Calculated properties

* Bi3Sb [R-3m, no. 166], (10-14) facet: r2SCAN+rVV10 (remark: perhaps lowered by a distortion) E_surf 0.35 J/m^2
* Sr2La8SnSi5O26 [P1, no. 1], (1-10) facet: r2SCAN E_surf 1.12 J/m^2
* Zn4Ta2O9 [P-3c1, no. 165]: HSE06 calculated min. direct gap 4.87 eV, calculated electronic band gap Eg with SOC included 4.77 eV
* Ba3Ag4Cd4 [Immm, no. 71]: r2SCAN elastic shear modulus 14 GPa, tensile modulus 38 GPa
* SrGaIrO6 [P312]: HSE06 calculated band-gap energy 0.80 eV
* Ag2Cr3TaS8 [R-3m, no. 166]: r2SCAN mass per unit volume 4.97 g cm⁻³, ΔE vs. competing phases 3 meV atom⁻¹, cohesive energy 4.30 eV atom⁻¹
* Nb4O5 [P42/nmc, no. 137]: r2SCAN calculated min. direct gap 0.47 eV
* CuInSnS4 [Imma, no. 74], (101) facet: the study of adsorption in HSE06+D4 (starting from r2SCAN+rVV10's structures) energy change on hydrogen adsorption using the HSE06 hybrid functional with Grimme's D4 dispersion -1.33 eV
* Ho5Tl3 [I4/mcm, no. 140], (100) facet: r2SCAN vacuum work function 3.31 eV
* Cd7P10 [Fdd2, no. 43]: r2SCAN+rVV10 bulk modulus B 66 GPa
* MgAg3Au2 [R32], (0001) surface: r2SCAN E_surf 0.87 J/m^2
* Bi2Te2O7 [C2/m, no. 12]: HSE06 magnetic moment 0.00 μB/atom
* B2 AuZn [Pm-3m], compare: structure: LDA V0 (LDA) 14.83 Å^3/atom, LDA formation energy -0.227 eV atom⁻¹ [expt.: volume = 15.48 Å³/atom (diffraction), formation enthalpy = -0.239 eV/atom (298 K)]
* Ca12V7WO32 [P1, no. 1]: r2SCAN (remark: the magnetic order is undecided) highest magnetic moment on any atom 0.66 μ_B, saturation magnetisation μ_0M_s 0.02 T, magnetic energy difference ΔE = E_other − EFM (lowest-energy other order) 0.0 meV per magnetic atom
* Hf2ZrC2 [C2/m, no. 12]: r2SCAN magnetic moment 0.00 μB/atom
* TaH2 [Fm-3m]: r2SCAN E_form -0.11 eV atom⁻¹
* Fe3Co2 [R-3m, no. 166]: r2SCAN volume 11.4 Å^3/atom
* Pb5Zr2Ti3O15 [Pmm2], interstitial Cl: r2SCAN, against HSE06's band edges acceptor ionization energy 0.81 eV, energy separation between the deepest defect level and the nearest band edge 0.81 eV
* PdPtBi2 [P-3m1, no. 164]: r2SCAN+rVV10 E_form -0.29 eV atom⁻¹
* Mn3Si2Se6 [P-31c, no. 163]: r2SCAN+rVV10 magnetic moment 0.45 μB/atom
* Sr2Al2O5 [Ima2, no. 46], interstitial carbon: the study of a defect (r2SCAN, against HSE06's band edges) ΔEf of the defect at midgap under optimal growth conditions for its formation 4.39 eV, interstitial formation energy at mid-gap (elemental reference) 4.39 eV
* MgFe2O4 [Fd-3m]: r2SCAN+U bulk modulus B 174 GPa [expt.: bulk modulus = 182 GPa (inverse spinel, powder)]
* Na2SnO2 [P-1, no. 2], (011) facet: r2SCAN+rVV10 valence band maximum below the vacuum level 3.92 eV
* Mn5Al2Si [I4/mmm, no. 139]: r2SCAN E_form -0.27 eV atom⁻¹